Computed values

compound  space group  theory  theoretical band gap Eg [eV]  measured
CsS₂O₃  C2  HSE  5.2  -
FeSiSe  Pmn2₁  HSE  1.3  -
SrSi(PO₄)₂  C2/m  r²SCAN  6.3  -
LiAuPo  P6₃/mmc  r2SCAN+rVV10  0.0  -
tellurium dioxide  P4̄2₁m  HSE  3.9  TeO2 (α, P41212): optical gap = 3.75 eV
NaAu(IO₃)₄  P1  DD-r2SCANH with spin-orbit coupling  4.5  band gap = 2.6 eV
Li₃SrNiP₂  R3m  r²SCAN  0.0  -
AlTiTaO₆  P312  HSE  4.0  -
Ge₃TeS₂  Pnma  HSE  1.4  -
LiAlB2O5  C2/c  r²SCAN  6.0  -
LiCuTe  P4/nmm  HSE  2.0  -
hexagonal manganese telluride  -  r2SCAN+rVV10  0.7  optical gap = 1.3 eV (NiAs type, approximate value)
LaBO3  Pnma  DD-r2SCANH with spin-orbit coupling  8.1  -
CuC₄N₃  P1̄  r2SCAN+D4  2.8  -
BaSnF4  P4/nmm  HSE  4.5  -
YAgPo2  P3m1  HSE  1.3  -